formula; symmetry; system; functional; remark; result; experimental value
InSc₂YN₄; No. 160; -; GGA-PBE; -; "lattice constant a 3.312 Å; lattice constant c 31.97 Å; density 5.735 g/cm³; mean distance to the nearest neighbour 2.308 Å"; -
NbW₂TiO₈; No. 47; -; RPBE; -; density of states within about 0.4 eV of the Fermi level 0.468 states/eV per atom; -
RhCa₂O₄; No. 64; -; MACE-MPA-0 (machine-learned potential); without LO-TO splitting; highest zone-center phonon 602 cm-1; -
stannite-type copper iron tin selenide; -; -; DFT-LDA; not the ground state; magnetic moment 0.5 μB/atom; -
WMo3O12; Pm; +2% biaxial strain in the (001) plane; rev-vdW-DF2; -; "energy relative to the unstrained cell 7.395 meV/atom; mean in-plane stress, positive in tension 4.588 GPa"; -
ordered In₀.₂₅Ga₀.₂₅Al₀.₅N; No. 6; -; PET-MAD-S 1.6 (machine-learned potential); -; volume 12 Å³/atom; -
AuO₂ (gold dioxide); No. 227; -; r²SCAN; -; "lattice constant a 9.205 Å; density 7.799 g/cm³; mean distance to the nearest neighbour 2.101 Å; shortest distance from Au to another atom 2.101 Å"; -
CaSr₂O₃; No. 164; -1.2% biaxial strain in the (0001) plane; rigid-ion Morse (force field); -; "energy relative to the unstrained cell 1.891 meV/atom; mean in-plane stress, positive in tension -1.642 GPa"; -
ordered MgS₀.₅Se₀.₅; No. 123; -0.75% uniaxial strain along [110]; GGA-PBEsol; -; lowest optical phonon at the zone centre (negative if imaginary) 91.53 cm⁻¹; -
3R-tungsten(IV) sulfide; No. 160; -; GFN1-xTB (tight binding); -; computed band gap 1.8 eV; optical gap 2.07 eV (3R)
ordered CuInS₁.₅Se₀.₅; No. 5; -; PET-MAD-S 1.6+D3(BJ) (machine-learned potential); -; bulk modulus 70 GPa; -
TaGeSi; No. 107; -; GGA-PBE; -; "density of states within about 0.2 eV of the Fermi level 0.284 states/eV per atom; mean Fermi velocity 7.553 10⁵ m/s"; -
wurtzite cadmium(II) telluride; -; at 2 GPa; vdW-DF-cx; -; volume 33 Å³/atom; CdTe (F-43m) at ambient pressure: volume 34.01 Å³/atom (diffraction)
PdRh; No. 123; -2.4% uniaxial strain along [110]; GGA-PBE; -; volume 15 Å³/atom; -
14H-carborundum; -; +1.5% biaxial strain in the (10-10) plane, other dimensions held; GGA-PBE; -; computed smallest direct gap 2.887 eV; unstrained SiC (cubic, F-43m): smallest direct gap 6.0 eV (300 K)
GeSiO4; I-4; on the lattice of SnSiO4; GGA-PBEsol; doubtful; hole mass (harmonic mean over directions) 3.954 m_e; -